Calculated properties

Q: What does PET-OMAD-S (machine-learned potential) give for a (010)-oriented YSc2AlN4 surface in Cm (6.3 Å thick film)?
A: The surface energy is 2.31 J/m2.

Q: What does GGA-PBEsol give for a neutral nitrogen vacancy defect (Vac(N)) (site 3 of 3) in Zr6CN5 in P-3m1 (supercell of 36 atoms)?
A: The density of states within about 0.4 eV of the Fermi level is 0.294 states/eV per atom.

Task: estimate the GGA-PBEsol result for Ag2ReTcO8 in I-4.
Answer: mean electron effective mass 1.16 m_e

Q: What does MACE-MPA-0+D3(BJ) (machine-learned potential) give for the (11-20) surface of InAlO3 in R3c (7.8 Å film)?
A: The surface energy is 1.59 J/m2.

Q: What does GGA-PBEsol give for a neutral phosphorus antisite on the indium site (P(In)) in InAl2P3 in P3m1 (24-atom supercell under -2.4% (0001) biaxial strain ({111} of the parent cubic lattice))?
A: The computed widest gap near the Fermi level is 0.483 eV and the computed gap between filled and empty levels is 0.000 eV.

Task: estimate the GLLB-SC result for Mo3Se2S4 in P1.
Answer: hole mass (harmonic mean over directions) 0.784 m_e

Q: What does r²SCAN give for a (11-20)-oriented SnSiGe2 surface in P3m1 (film thickness: 4.1 Å, termination: H)?
A: The computed smallest direct gap is 3.135 eV.

Task: estimate the PW91 result for MgCdSn2O6 in R3.
Answer: computed widest gap near the Fermi level 1.783 eV and computed gap between filled and empty levels 1.783 eV

Task: estimate the PW91 result for antimony on the selenium site (Sb(Se)) (site 1 of 3) in La3CuGeSe7 in P63 (on 1 of 14 sublattice sites) (remark: doubtful: it includes the strain energy of another functional's geometry).
Answer: substitution energy 2.51 eV

Q: What does MS2 give for Pb2SSe in R-3m?
A: The computed widest gap near the Fermi level is 0.488 eV and the computed gap between filled and empty levels is 0.488 eV.
As measured, PbS0.5Se0.5 (alloy, Fm-3m) has a band gap of 0.33 eV (300 K).

Q: What does GGA-PBE give for Mg3Zn2CdTe6 in P31m?
A: The hole mass (harmonic mean over directions) is 0.281 m_e.

Task: estimate the GGA-PBE result for a (010)-oriented orthorhombic CsPbBr3 surface (9.1 Å thick film).
Answer: ionization energy 5.96 eV
In the lab, CsPbBr3 (orthorhombic perovskite, Pnma) shows an ionisation energy of 5.61 eV (film, UPS).

Task: estimate the GGA-PBEsol result for SnSi3O8 in C2.
Answer: lattice constant a 7.207 Å, lattice constant b 7.167 Å, lattice constant c 7.232 Å, density 2.943 g/cm³, mean distance to the nearest neighbour 1.650 Å and β of the conventional cell 90.40 °

Task: estimate the GGA-PBEsol result for a (100)-oriented collapsed tetragonal CaFe2As2 surface (3.9 Å thick film) (remark: doubtful).
Answer: surface energy 1.46 J/m2

Q: What does GGA-PBEsol give for rutile VO2 in P42/mnm (remark: doubtful)?
A: The density of states within about 0.2 eV of the Fermi level is 0.808 states/eV per atom.

Q: What does GGA-PBEsol give for a (110)-oriented CsCl-type CoGa surface (12.2 Å thick film)?
A: The density of states within about 0.2 eV of the Fermi level is 0.611 states/eV per atom.